DFT results

Na<sub>5</sub>CuO<sub>2</sub>Se [No. 123]; DFT-r2SCAN; bulk modulus B<sub>0</sub> 40 GPa
C<sub>20</sub>H<sub>10</sub>La<sub>2</sub>O<sub>18</sub> [No. 2]; r2SCAN+rVV10; bulk modulus B<sub>0</sub> 46 GPa
CsLuP<sub>2</sub>O<sub>7</sub> [No. 14]; DFT-r2SCAN; bulk modulus B<sub>0</sub> 45 GPa
ScZrN<sub>2</sub> [No. 166]; DFT-r2SCAN; bulk modulus B<sub>0</sub> 237 GPa
NiPt [R-3m]; DFT-r2SCAN; bulk modulus B<sub>0</sub> 222 GPa
Sc6GeS4 [Cmcm]; DFT-r2SCAN; bulk modulus B<sub>0</sub> 97 GPa
Ca<sub>2</sub>CoCu<sub>3</sub>Ge<sub>4</sub> [No. 115]; DFT-r2SCAN; bulk modulus B<sub>0</sub> 85 GPa
Ta<sub>4</sub>AlC<sub>3</sub> MAX phase; DFT-r2SCAN; bulk modulus B<sub>0</sub> 249 GPa; vs observed: bulk modulus 261 GPa (powder, anvil cell compression)
C13H14Cl2N2Zn [P21/m]; r2SCAN+rVV10; bulk modulus B<sub>0</sub> 12 GPa
Zr<sub>2</sub>RhIn [No. 123]; DFT-r2SCAN; bulk modulus B<sub>0</sub> 121 GPa
TaNbGe [No. 62]; DFT-r2SCAN; bulk modulus B<sub>0</sub> 198 GPa
MgZrSb<sub>2</sub> [No. 164]; r2SCAN+rVV10; bulk modulus B<sub>0</sub> 68 GPa